DFT results

We ran r2SCAN meta-GGA on the (110) Ge2 La3 Ni3 surface in Cmcm, No. 63 (7.8 Å film) and found that its surface energy is 1.12 J/m².
We ran r2SCAN meta-GGA on the (11-20) surface of MoCo3Si5 in P3m1 (5.7 Å film) and found that its mean distance to the nearest neighbour is 2.267 Å, its distance between the film's outermost nuclei is 3.969 Å and its shortest distance between two atoms is 2.236 Å.
When bismuth substituting for tellurium (Bi_Te) in Pb2 Se2 Sn1 Te1 in P-3m1, No. 164 (1 in 4) is calculated with r²SCAN+rVV10 (remark: doubtful), the substitution energy is 1.54 eV.
When a neutral arsenic-site vacancy (V_As) (site 1 of 4) in ordered Ga0.6Al0.4P0.2As0.8 in P1, No. 1 (30-atom cell) is calculated with r2SCAN meta-GGA (remark: doubtful: the moment doesn't fit the electron count, so bands are partly filled on this k-mesh), the theoretical widest gap near the Fermi level is 0.224 eV and the theoretical gap between filled and empty levels is 0.000 eV.
When the (100) surface of Au3Al2 in Pnma (11.9 Å film) is calculated with DFT (PBEsol), the work function is 4.45 eV.
We ran DFT (PBEsol) on a neutral tantalum-site vacancy (V_Ta) (site 1 of 3) in ordered Ta0.4375Nb0.5625 in Pm-3m, No. 221 (32-atom cell) and found that its density of states within about 0.4 eV of the Fermi level is 1.203 states/eV per atom.
When neutral nitrogen in an interstitial position (N_i) in Ba6 Pd1 Sr2 in Fm-3m, No. 225 (36-atom cell) is calculated with r2SCAN meta-GGA, the largest shift of a host atom is 0.575 Å.
When neutral lithium in an interstitial position (Li_i) in Ba1 O8 P2 Sc1 in P-3m1, No. 164 (36-atom cell) is calculated with HSE06 hybrid DFT, the density of states within about 0.4 eV of the Fermi level is 0.511 states/eV per atom.
When a neutral O interstitial in Ba2MgAl2As4 in C2/m (36-atom cell, from the pure elements) is calculated with r²SCAN+D3(BJ)-ATM, the defect formation energy is -2.65 eV.
When Mo substituting for Ti in ilmenite NiTiO3 in R-3 (7.14% Mo) is calculated with MS1 (remark: not the ground state; doubtful), the net spin moment of the cell is 26 μB and the largest spin moment on one atom is 1.670 μB.
We ran r²SCAN+D3(BJ)-ATM on a neutral germanium-site vacancy (V_Ge) (9-fold site) in Ge2 Pd1 Sr2 in C2/m, No. 12 (30-atom cell) and found that its density of states within about 0.4 eV of the Fermi level is 0.496 states/eV per atom.
When the (010) Al1 Sr6 Zn5 surface in Cmmm, No. 65 (16.2 Å film) is calculated with HSE06 hybrid DFT, the theoretical band gap is 0.00 eV.
We ran PET-OMat-S (machine-learned potential) on ordered Cd0.75Hg0.25S0.5Se0.25Te0.25 in Amm2, No. 38 and found that its energy of formation is -0.45 eV per atom.
When Cu substituting for Pd (site 2 of 2) in Pd2P2O7 in C2/c (1 in 8) is calculated with DFT (PBEsol) (remark: doubtful), the theoretical widest gap near the Fermi level is 0.537 eV.
We ran BEEF-vdW on a neutral tellurium-site vacancy (V_Te) (site 2 of 2) in ordered CoTeCl0.5Br0.5 in Pmm2, No. 25 (24-atom cell) (remark: doubtful) and found that its density of states within about 0.4 eV of the Fermi level is 0.649 states/eV per atom.
When bromine substituting for chlorine (Br_Cl) (3-fold site) in Be1 Cl3 Cs1 in C2/m, No. 12 (1 in 18) is calculated with HSE06 hybrid DFT, the lattice constant a is 11.67 Å, the lattice constant b is 9.062 Å, the lattice constant c is 5.753 Å, the mean distance from the doped site to its 2 nearest neighbours is 2.256 Å and the change in volume per atom is 0.760 %.
We ran PET-OMat-S (machine-learned potential) on Ag1 Zn4 in I4/mmm, No. 139 (remark: without LO-TO splitting) and found that its top optical phonon is 161 cm⁻¹.
We ran HSE06 hybrid DFT on the (11-20) surface of Pb2SnS2Te in P-3m1 (4.3 Å film) and found that its theoretical band gap is 2.03 eV.
When zirconium substituting for hafnium (Zr_Hf) in Cr4 Hf1 Mo1 in F-43m, No. 216 (1 in 4) is calculated with optB86b-vdW, the density of states within about 0.4 eV of the Fermi level is 1.127 states/eV per atom.
We ran DFT (PBEsol) on Ag substituting for Rh in Sc4Rh2CoZn in R-3m (1 in 8) and found that its density of states within about 0.4 eV of the Fermi level is 0.559 states/eV per atom.
We ran DFT (PBEsol) on the (100) Pt3 Rh1 surface in I4/mmm, No. 139 (9.7 Å film) and found that its work function is 5.65 eV.
We ran DFT (PBEsol) on B1 Cu1 Hg2 S1 Se3 in P1, No. 1 and found that its energy of mixing from CuHg2BS4 and CuHg2BSe4 in the I-4 structure is 0.052 meV/atom.
When the (010) Rh5 W1 surface in Amm2, No. 38 (5.4 Å film) is calculated with HSE06 hybrid DFT (remark: doubtful: it includes the strain energy of another functional's geometry), the surface energy is 2.84 J/m².
We ran MS-B86bl on antimony substituting for magnesium (Sb_Mg) (site 1 of 2) in ordered Mg0.25Cd0.75S0.375Se0.625 in Cm, No. 8 (1 in 4) (remark: doubtful: the moment doesn't fit the electron count, so bands are partly filled on this k-mesh) and found that its net spin moment of the cell is 0.853 μB and its largest spin moment on one atom is 0.236 μB.
When Ca1 Ge1 Pt1 in P213, No. 198 is calculated with PET-OMat-S (machine-learned potential), the volume is 23.1 Å³ per atom. When Ca1 Ge1 Pt1 (Pnma) is measured, the volume is 19.59 Å³/atom (diffraction).
We ran HSEsol on Hf1 N6 Nb1 Zr4 in P3m1, No. 156 and found that its density of states within about 0.4 eV of the Fermi level is 0.286 states/eV per atom.
When ordered PbSr0.5Ca0.5Te2 in P2/m, No. 10 is calculated with DFT-LDA, the hole mass (harmonic mean over directions) is 0.304 m_e.
When a neutral manganese-site vacancy (V_Mn) in Ca3 Mn1 N3 in Cmcm, No. 63 (56-atom cell, from the pure elements) is calculated with r²SCAN+rVV10, the defect formation energy is 5.38 eV.
We ran HISS on copper substituting for gold (Cu_Au) (site 1 of 3) in Au4 Ba3 in R-3, No. 148 (1 in 16) and found that its density of states within about 0.4 eV of the Fermi level is 0.496 states/eV per atom.
When ordered Ag2Al0.5Ga0.5 in Pmc21, No. 26 is calculated with HISS+SOC, the theoretical band gap is 0.00 eV.
We ran DFT (PBEsol) on the (10-10) Al1 Au1 Ni1 Zr1 surface in P-3m1, No. 164 (7.4 Å film) and found that its density of states within about 0.2 eV of the Fermi level is 0.728 states/eV per atom.
We ran vdW-DF-C09 on the (110) Al2 Ni1 Ta1 surface in P4/mmm, No. 123 (4.0 Å film) (remark: doubtful: it includes the strain energy of another functional's geometry) and found that its surface energy is 2.29 J/m².